Compound	Symmetry	Case	Theory	Result	experiment
LiCo2AlO4	Pc, monoclinic	-	r2SCAN+U	largest site-resolved magnetic moment 2.49 μ_B; volume magnetization μ_0M 0.00 T; ferromagnetic stabilization energy relative to the lowest competing magnetic order -28 meV per magnetic atom	-
BaY2Si3O10	P21/m	-	r²SCAN	cell volume per atom 13.6 Å³ per atom	volume 13.51 Å³/atom (293 K, diffraction)
KGe2SbTe4	C2/m	-	derived from perturbation theory for the dielectric response (r2SCAN)	maximum principal refractive index n_max 5.24; average Born effective charge of Sb 7.48 e	-
CaGa	Cmcm	-	r²SCAN	minimum plasma energy ħω_p over all directions 2.37 eV; ħω_p (largest principal component) 6.15 eV; v_F (rms) 6.18 10⁵ m/s; ρ × λ 18.6 10⁻¹⁶ Ω m²; minimum ρλ over the transport axes 9.5 10⁻¹⁶ Ω m²; resistivity × electron MFP, worst axis 39.8 10⁻¹⁶ Ω m²	-
SrCuScS3	Cmcm, orthorhombic	-	r²SCAN	high-frequency dielectric constant 6.83; lowest zone-center optical phonon frequency 69 1/cm; highest zone-centre phonon wavenumber with the longitudinal-optical (LO) correction 345 1/cm	-
RbTiIO6	P312, trigonal	-	r²SCAN	theoretical E_P at the smallest direct gap 0.04 eV	-
Ba2LaSbO6	R-3	-	HSE	cell volume per atom 16.0 Å³ per atom	-
paraelectric SbSI	-	-	r2SCAN+rVV10 with independent particles and r2SCAN+rVV10's gap	independent-particle electronic dielectric constant 10.40; spread in the absorption edge across light polarizations 0.12 eV	SbSI (phase not stated): electronic permittivity 10 (along c, 295 K)
Cs2TlIrF6	Fm-3m	-	r²SCAN	cell volume per atom 20.0 Å³ per atom	-
HfPdAu2	Pmmn, orthorhombic	element: Au	PBEsol, harmonic	lowest zone-centre optic phonon wavenumber calculated with PBEsol (negative when imaginary) 63 1/cm; PBEsol wavenumber of the highest mode at q = 0 with no LO-TO correction 176 1/cm; PBEsol-calculated frequency of the lowest-lying cell-doubling phonon (negative for an unstable mode) 46 1/cm; largest imaginary phonon frequency from PBEsol (shown as negative, 0 if none) 0 1/cm; PBEsol highest phonon frequency ω_max 176 1/cm; average phonon frequency (PBEsol) 114 1/cm	-
tetradymite-type Sb2Te2S	-	-	r²SCAN	magnetic moment per atom 0.00 μ_B/atom	-
KCd4P3	R-3m, rhombohedral	-	HSE	theoretical bandgap energy 0.62 eV	-